[rev-vdW-DF2] CsCuS (space group Cmcm, orthorhombic): formation energy = -0.79 eV/atom
[PET-MAD corrected by r2SCAN+U, by classical dynamics] Y3Bi5O12 (space group I213, cubic), element: O, temperature: 1200, vacancies: 2: activation energy of O's diffusion with 2% of its sites empty, in dynamics under a potential corrected by DFT = 0.74 eV
[r2SCAN] AlSF(11-20) (space group P-6m2, hexagonal): ionization potential = 7.04 eV
[r2SCAN] Tm2BeO4 (space group Pnma), (210) surface: surface energy = 1.07 J/m2
[r2SCAN+rVV10] Ag(BF4)F2 (space group P-1, triclinic): formation energy = -2.08 eV/atom
[r2SCAN] ScPt7 (space group Cmmm, orthorhombic): density = 18.87 g/cm³, energy above competing phases = 1 meV/atom, cohesive energy = 6.05 eV/atom, states at Fermi level = 0.91 per eV per atom
[evGW0 from r2SCAN] 1T-zirconium disulphide (space group P-3m1, trigonal): least direct gap by evGW0 = 2.85 eV
[r2SCAN] LuHfN2 (space group Fd-3m): volume = 12.3 Å³/atom
[r2SCAN+rVV10] Cs3AlP2 (space group C2/m, monoclinic): volume = 38.0 Å³/atom [experimental value: Cs3AlP2 (P21/c): volume = 37.80 Å³/atom (diffraction)]
[r2SCAN] GaTiV2N2 (space group P63/mmc): shear modulus = 139 GPa, Young's modulus = 336 GPa
[r2SCAN] Pd2Pt2Cu (space group P-3m1): magnetic moment = 0.00 μB/atom
[r2SCAN+rVV10] Rh4Zr3Te4 (space group P-43m): density = 8.07 g/cm³, energy above competing phases = -64 meV/atom, cohesive energy = 5.60 eV/atom
[HSE06] ZnPd(BO3)2 (space group P21/c, monoclinic): calculated least direct gap = 2.28 eV, calculated band gap with spin-orbit coupling = 2.22 eV
[r2SCAN+D4] La3Ge2C12 (space group P-3m1, trigonal), ISPIN = 1: density = 4.73 g/cm³, states at Fermi level = 0.263 per eV per atom
[r2SCAN] NdNi2Si2 (space group I4/mmm), (001) surface, no spin: surface energy = 1.68 J/m2
[r2SCAN] Cu3AuZn2 (space group C2/m): magnetic moment = 0.00 μB/atom
[r2SCAN+rVV10] Ca6Ga2As2Se5 (space group R3m, rhombohedral), neutral Se vacancy (VSe): change of the net moment by a vacancy = 0.00 μB
[r2SCAN+rVV10] MgIn2SiP4 (space group Pc, monoclinic): volume = 23.1 Å³/atom
[r2SCAN] RhAl (rhodium aluminide) (space group Pnma, orthorhombic): spin polarisation of the current, negative for the minority spin = 0.00 %, lowest plasma frequency of any direction = 4.75 eV, highest plasma frequency of any direction = 5.90 eV, resistivity times mean free path = 12.1 10⁻¹⁶ Ω m², resistivity times mean free path, along the best axis = 9.5 10⁻¹⁶ Ω m², resistivity times mean free path, along the worst axis = 14.4 10⁻¹⁶ Ω m²
[r2SCAN] ZrTc2 (space group P63/mmc, hexagonal): density = 9.34 g/cm³, energy above competing phases = -47 meV/atom, cohesive energy = 6.42 eV/atom, states at Fermi level = 0.90 per eV per atom
[r2SCAN] Li2CaGeO4 (lithium calcium germanate) (space group I-42m, tetragonal): formation energy = -2.45 eV/atom
[HSE06] La2Gd2Si2O7S3 (space group I41/amd, tetragonal): calculated band gap = 3.67 eV
[r2SCAN+D4] ZrAs3 (space group P21/m, monoclinic), ISPIN = 1: volume = 20.0 Å³/atom
[r2SCAN] Ba6RuO8 (space group I4/mmm): bulk modulus = 93 GPa